DFT results

- Fe₈Co₂Ge [C2/m, No. 12]: r²SCAN maximum magnetic moment on an individual atom 2.85 Bohr magnetons, saturation magnetic polarisation Js 2.25 T, unsigned degree of spin polarisation at EF 23.8 %, energy change from FM to the most stable non-FM ordering 78 meV per magnetic atom
- Al₂SbAs [I4̄2d, No. 122]: r²SCAN+rVV10 bulk elastic modulus 66 GPa
- YCr₂B₆ [Immm, No. 71]: r²SCAN bulk elastic modulus 205 GPa
- AgAl₄ [R3̄m, No. 166]: r²SCAN strain at ultimate tensile strength (UTS) 20 %, c-axis ideal tensile strength σ_ideal 11.3 GPa
- Th₃B₂C₃(221̄) slab [P2/m, No. 10]: GGA-PBEsol vacuum work function 2.9 eV
- Sc(CH3PO3)F·H2O [P212121]: HSE computed band-gap energy 7.0 eV
- CaZnOS [P63mc], gap: HSE06, wavelength: 589, thickness: 500: r²SCAN with independent particles and HSE06's gap, at long wavelengths independent-particle refractive index in the long-wavelength limit 2.08, IPA birefringence Δn(0) in the static limit 0.099
- Ba8Y4CuMo3O24 [I4/m]: HSE computed band-gap energy 1.9 eV
- Tb2NiMnO6 [P21/c]: r²SCAN+U V/N 11 Å^3/atom
- Ca₂Cu₂Si(010) slab [C2/c, No. 15]: r²SCAN vacuum work function 3.2 eV
- Ti₂NiB₂ [P4/mbm, No. 127]: r²SCAN E_form -0.8 eV per atom
- ZrTaN [P4/nmm]: r²SCAN D_calc 10.95 g/cm^3, energy relative to competing phases 33 meV/atom, cohesive energy per atom 7.42 eV per atom, DOS(EF) 0.47 per eV per atom
- Mg₂P₂Se₆ [R3̄, No. 148]: HSE computed minimum vertical gap between the valence and conduction bands 3.01 eV
- NiAs-type FeSb [P63/mmc]: r²SCAN noncollinear stabilization energy relative to the most stable collinear configuration 0.0 meV per magnetic atom, stabilisation energy of non-collinear magnetic order at fixed crystal structure 0.0 meV per magnetic atom, stabilisation energy of non-coplanar magnetic order with respect to the lowest-energy planar or collinear order 0.0 meV per magnetic atom, energy gain of the lowest magnetic state found (collinear or noncollinear) over the trial's own order 0.0 meV per magnetic atom, net magnetization per magnetic atom after relaxation of the spin directions 0.00 Bohr magnetons, magnetization allowing for noncollinear spins 0.00 T
- rock-salt CaS [Fm3̄m, No. 225]: r²SCAN E_form -2.5 eV per atom [experiment: formation enthalpy -480 kJ/mol (298 K)]
- Cu₂MgSnTe₄ [I4̄2m, No. 121]: AFQMC on cohesion (against r²SCAN+rVV10) AFQMC correction to the cohesive energy -0.19 eV per atom
- CdBeS₂ [I4̄2d, No. 122]: r²SCAN+rVV10 V/N 19 Å^3/atom
- Ni3Sb [Pmmn]: GGA-PBEsol G 60 GPa, Young's modulus E 163 GPa
- CuBeGaSe3 [Cm]: r²SCAN V/N 20 Å^3/atom
- MgMoN₂(101̄0) slab [P6₃/mmc, No. 194]: r²SCAN surface energy σ 2.6 J m-2
- wurtzite-derived Zn₃MoN₄: r²SCAN G 64 GPa, Young's modulus E 170 GPa
- Ga₂Si₂O₇ [C2/c, No. 15]: G0W0@r²SCAN (with r²SCAN's spin-orbit coupling added) computed G0W0+SOC direct band gap 7.25 eV, computed G0W0+SOC direct–fundamental gap difference 0.00 eV
- Ni₃In [Pm3̄m, No. 221]: r²SCAN bulk elastic modulus 173 GPa
- SnGeO₄ [I4̄, No. 82]: r²SCAN D_calc 3.76 g/cm^3, energy relative to competing phases 260 meV/atom, cohesive energy per atom 4.67 eV per atom
- Sc₆CoGe₂ [P6̄2m, No. 189]: r²SCAN net magnetization 0.2 μ_B/atom
- alpha-Bi₂O₃: r²SCAN G 30 GPa, Young's modulus E 77 GPa [experiment: Bi2O3 (β (tetragonal)): Young's modulus 90 GPa (490 nm film on fused quartz, (021) oriented, nanoindentation)]
- ZnSO₄ [Pnma, No. 62]: r²SCAN D_calc 3.91 g/cm^3, energy relative to competing phases -50 meV/atom, cohesive energy per atom 4.20 eV per atom [experiment: density 3.8 g/cm³, cohesive energy 2389 kJ/mol (atomisation enthalpy at 298 K)]
- Sr₆ZrO₈ [Fm3̄m, No. 225]: diffusion Monte Carlo on cohesion (with LDA's fixed nodes) DMC cohesive energy 5.70 eV per atom
- Na₅AgO₄ [C2/m, No. 12]: HSE computed minimum vertical gap between the valence and conduction bands 2.84 eV, computed E_gap with SO coupling 2.78 eV
- Ag₂BeSiSe₄(121) slab [I4̄, No. 82]: r²SCAN surface energy σ 0.4 J m-2
- MgSnP2 [I-42d]: AFQMC on cohesion (with the RPA's size correction) atomisation energy per atom calculated with AFQMC 3.43 eV per atom, relative correlation contribution to the cohesive energy 47 %
- Mn₃Se₂S₄ [Pbca, No. 61]: HSE computed band-gap energy 1.8 eV